According to CHGNet 0.3.0 (machine-learned potential), TiGeSi (F222) (under uniaxial strain of -1.5% in the [100] direction) has an elastic strain energy of 1.068 meV/atom and an axial stress under uniaxial loading (tensile positive) of -1.376 GPa. According to PET-MAD-S 1.6 (machine-learned potential), Sb₂GaP₂As (P3m1) (remark: doubtful: it relaxed to a cell whose proportions differ from the given one's by over 8%; without LO-TO splitting) has a highest-frequency Γ mode without LO–TO splitting of 413 cm-1. At the DFT-PBEsol level, TiIrSi (Pnma) shows a density of electronic states g(E) within roughly 0.4 eV on either side of the Fermi level of 0.641 states/eV per atom. At the SCAN level, Y3Sc4N7 (R-3m) (R-3m order with 14% unlike pairs) (remark: doubtful: it includes the strain energy of another functional's geometry) shows a configurational energy (R3m ordering taken as zero) of 1.425 meV/atom. At the PBEsol+D3(BJ) level, AuAg2Bi (P-6m2) shows a density of electronic states g(E) within roughly 0.2 eV on either side of the Fermi level of 0.312 states/eV per atom. At the rev-vdW-DF2 level, ZnCl₂ (R3̄m) shows a lowest optical phonon frequency at Γ (imaginary shown as negative) of 119.7 cm-1. According to DFT-PBE, Zr₂Ti₂NbN₅ (Immm) (+3% biaxial strain parallel to (100)) has a density of electronic states g(E) within roughly 0.2 eV on either side of the Fermi level of 0.402 states/eV per atom. According to rev-vdW-DF2, MnBi₂P₂I₂ (R3̄m) (-0.5% biaxial strain parallel to (0001)) has a length of lattice vector a of 4.028 Å, a c of 41.07 Å, a ρ of 6.810 g/cm³, an average nearest-neighbor distance of 2.881 Å, a shortest P–neighbor distance in the first coordination shell of 2.676 Å and a maximum distance from P to its first-shell neighbors of 2.832 Å. In the lab, unstrained CuPt7 (Fm-3m) shows a volume of 14.77 Å³/atom (diffraction). According to GFN1-xTB (tight binding), CuPt7 (Fm-3m) (+1% uniaxial strain along [110]) has a volume of 17 Å³/atom. At the DFT-PBEsol level, ordered InSb₀.₂₅As₀.₅P₀.₂₅ (P4̄2m) shows a heat of formation of -0.1 eV per atom. Measurements on Cu (Fm-3m) find a longitudinal speed of sound of 4700 m/s (typical value), a transverse speed of sound of 2.33 km/s (293 K, ultrasonic) and a Debye temperature of 310 K (fcc, approximate, temperature dependent). At the DFT (LDA) level, fcc Cu (remark: doubtful) shows a longitudinal wave speed c_L in a polycrystal of 5.446 km s⁻¹, an aggregate shear-wave velocity V_S of 2.597 km s⁻¹ and an elastic Debye temperature θ_D of 392.7 K. According to DFT-PBE, BaBi₂ (P6/mmm) (at the lattice parameters of BaSb₂) has a density of electronic states g(E) within roughly 0.2 eV on either side of the Fermi level of 0.574 states/eV per atom.